Computed values

Calculations on Zn5S2Se2Te (space group I-4m2) with DFT-r2SCAN (remark: doubtful: it includes the strain energy of another functional's geometry) yield an E_form of -0.81 eV per atom.
Calculations on Ti2VCu3 (space group P3m1) (at 6 GPa) with WC yield a D(E) averaged from about 0.2 eV below to about 0.2 eV above E_F of 0.826 states/eV per atom.
Calculations on a sheet of WS2 (+1% biaxial strain in its plane) with DFT-HSE06 yield a calculated direct band gap of 2.264 eV.
With optB88-vdW, we obtain for ordered W0.25Mo0.75N (space group P3m1) ((0001) biaxial strain, ε = +1.6%) a D(E) averaged from about 0.4 eV below to about 0.4 eV above E_F of 0.395 states/eV per atom.
With DFT-PBE, we obtain for RuBi2FeO6 (space group C2/m) a net magnetization of 0.49 μB/atom.
Calculations on ordered In0.5Ga0.5N (space group P3m1) with GW (G0W0@PBE) yield a calculated direct band gap of 0.923 eV. When In0.5Ga0.5N (alloy, wurtzite, P63mc) is measured, the band gap is 1.75 eV (film, 295 K, optical absorption).
With MACE-MPA-0+D3(BJ) (machine-learned potential), we obtain for SrAl2ZrO6 (space group P4/mmm) an average volume per atom of 10.1 Å³/atom.
Calculations on LiMoN2 (space group R3m) ((10-10) biaxial strain, ε = -1%) with DFT-PBE yield a cell parameter a of 2.904 angstrom, a c-axis length of 15.85 angstrom, a D_calc of 5.675 g/cm3, a mean nearest-neighbor separation of 2.082 angstrom, a minimum first-shell coordination distance d_min of N of 2.066 angstrom and a longest N–X distance (X = first-shell neighbor) of 2.449 angstrom. In experiments on unstrained LiMoN2 (R3m), a = 2.867, c = 15.801 Å (powder, neutron diffraction).